Simulation summary

compound	space group	system	theory	remark	result	measured
Cd3BeSeTe3	#160	-	HSE06	without LO-TO splitting	top zone-centre optical mode 517 cm^-1	-
diamond-cubic germanium	#227	1 GPa	PBEsol	without LO-TO splitting	top zone-centre optical mode 291 cm^-1	Ge (diamond, Fd-3m) at ambient pressure: highest zone-centre phonon = 300.7 cm⁻¹ (single crystal, 298 K, Raman scattering)
TaV2Ru3Co3Pt3	#2	-	optPBE-vdW	-	theoretical Eg 0.00 eV	-
Ba2Mg2CuAg	Imma	-	r2SCAN	-	ΔEf -0.09 eV atom⁻¹	-
Ag2HgGeSSe3	#8	-	PET-OMAD-S (machine-learned potential)	-	lowest optical phonon frequency at Γ (imaginary shown as negative) 21.94 cm^-1	-
BaPt5	#191	-	HSE12s	-	atomic volume 19.1 Å3/atom	-
Ag2ZnTiS3Te	#8	-	HSE06	-	ΔEf -0.70 eV atom⁻¹	-
LiFeZrSnO6	#146	-	MACE-MPA-0 (machine-learned potential)	not the ground state	elastic stiffness constant C44 54.37 GPa; highest zone-center phonon frequency of the computed cell 615.0 cm^-1; mixing energy relative to LiFeSn2O6 and LiFeZr2O6 in the R3 structure 27.98 meV atom⁻¹; polycrystalline Poisson's ratio ν (Hill average) 0.299; vL (polycrystal) 6.305 km/s; polycrystalline transverse sound velocity 3.374 km/s	-
NaVI3	#194	-	HSE06	not the ground state	net magnetization 0.60 Bohr magnetons per atom	-
LaIn2O4I	#123	-	mBEEF	-	electron band mass 0.17 m_e	-
K2PtS2	Immm	+1% biaxial strain in the (010) plane	HSE06	-	theoretical Eg 2.37 eV	-
Cs2Ga2As2O	#12	-	SevenNet-l3i5 (machine-learned potential)	-	arithmetic mean of the Voigt and Reuss shear moduli 9.13 GPa; polycrystalline Young's modulus (Hill) 23.65 GPa; polycrystalline Poisson's ratio ν (Hill average) 0.295; vL (polycrystal) 2.561 km/s; polycrystalline transverse sound velocity 1.380 km/s; θD from elastic constants 150.6 K	-
PdCu2Sn2	#187	-	r2SCAN	-	lowest optical phonon frequency at Γ (imaginary shown as negative) 34.33 cm^-1	-
Ti3Pt2Al	#123	-	HSE06	-	bulk elastic modulus 175 GPa	-
CaYCo2Ge2	#164	-	r2SCAN	doubtful: it relaxed to a cell whose proportions differ from the given one's by over 8%	bulk elastic modulus 87 GPa	-
Zn6HfO8	Fm-3m	-	HSE06	-	theoretical smallest valence-to-conduction band gap at the same k-point 2.981 eV	-
Gd3Pd2Rh4In3	#44	-	rev-vdW-DF2+U+SOC	-	net magnetization 1.79 Bohr magnetons per atom	-
Ti6PdIn	#200	-	rVV10	-	near-Fermi-level density of states (DOS, window half-width ≈ 0.2 eV) 1.397 states/eV per atom	-
CsInBr3	#44	-3% equibiaxial strain in (001)	r2SCAN	-	total (electronic + ionic) dielectric constant 4.9	-
Zn6SeSTe4	#23	-	PBEsol	-	θD from elastic constants 261.7 K	-
Al5P4Sb	#44	-	PBEsol	-	vL (polycrystal) 6.813 km/s; polycrystalline transverse sound velocity 3.798 km/s; θD from elastic constants 449.5 K	-
InGa2P3	#21	-	GFN1-xTB (tight binding)	-	atomic volume 23.4 Å3/atom	-
NbTiSi2	Amm2	-	HSE06	-	ΔEf -0.75 eV atom⁻¹	-
chalcopyrite copper gallium diselenide	-	-	PBEsol	-	atomic volume 21.5 Å3/atom	volume = 21.76 Å³/atom (293 K, diffraction)